Simulation summary

Crystal	Symmetry	Case	expt.	Functional	Remark	Result
Mn7Pb	Fm-3m	-	-	LDA (VWN)	-	net magnetic moment μ 3.1 μB/atom
PbBe₃S₃Se	#25	-	-	DFT-PBEsol	-	lowest optical phonon frequency at Γ (imaginary shown as negative) 37.91 cm^-1
Rb₂LiAsF₆	#225	-2.4% uniaxial strain along [001]	-	r²SCAN+D3(BJ)	-	total energy per atom referenced to zero strain 1.802 meV per atom; σ_uniaxial (tensile > 0) -1.364 GPa
La₃Au₂	#139	-	-	DFT-PBEsol	without LO-TO splitting	maximum zone-center phonon frequency (no LO-TO splitting) 107 cm^-1
V2Au2Al3Ga	Fmmm	-	-	DFT-r2SCAN	-	mass per unit volume 9.018 g/cm3; average distance from each atom to its closest neighbor 2.713 angstrom; lattice parameter a 7.357 angstrom; b-axis length 7.976 angstrom; length of lattice vector c 8.115 angstrom; average distance from the V site to its 12 nearest neighbors 2.765 angstrom
C₁₈H₁₀Cl₂O₂S₂	#2	-	-	optB88-vdW	doubtful	electron effective mass m* 5.86 m₀
C₁₀H₂F₄O₂Te	#2	-	-	HSE06+D3	doubtful	directionally averaged hole effective mass (harmonic mean) 6.093 m₀
Ba₃PbO₄	#38	-	-	SCAN	-	cell volume per atom 20 Å^3/atom
Hf₂Sn₃S₆Se₄	#156	-	-	rev-vdW-DF2	-	directionally averaged hole effective mass (harmonic mean) 0.321 m₀
Al4B3P3As4	R3m	-0.75% uniaxial strain along [0001]	-	AK13	-	directionally averaged hole effective mass (harmonic mean) 0.353 m₀
Fe₇Ge	#139	-	-	PET-OMat-S (machine-learned potential)	without LO-TO splitting	maximum zone-center phonon frequency (no LO-TO splitting) 289 cm^-1
Sr₄MgTe₅	#139	-	-	MACE-MPA-0 (machine-learned potential)	-	cell volume per atom 36 Å^3/atom
Ir2As3N	P21	on the lattice of Ir2P3N	-	DFT-HSE06	-	calculated minimum direct band gap 1.239 eV
Sr3ZrTi2O9	Cmmm	at 6 GPa	-	vdW-DF3-opt1	-	directionally averaged hole effective mass (harmonic mean) 1.299 m₀
SrAg₅	#216	-	SrAg5 (hexagonal, P6/mmm): density 8.16 g/cm³	DFT-PBEsol	-	lattice parameter a 7.837 angstrom; mass per unit volume 8.652 g/cm3; average distance from each atom to its closest neighbor 2.920 angstrom
MgZnO₂	#160	-	MgZnO2 (alloy, P63mc): band gap 4.5 eV (film)	DFT-PBEsol	-	calculated minimum direct band gap 1.408 eV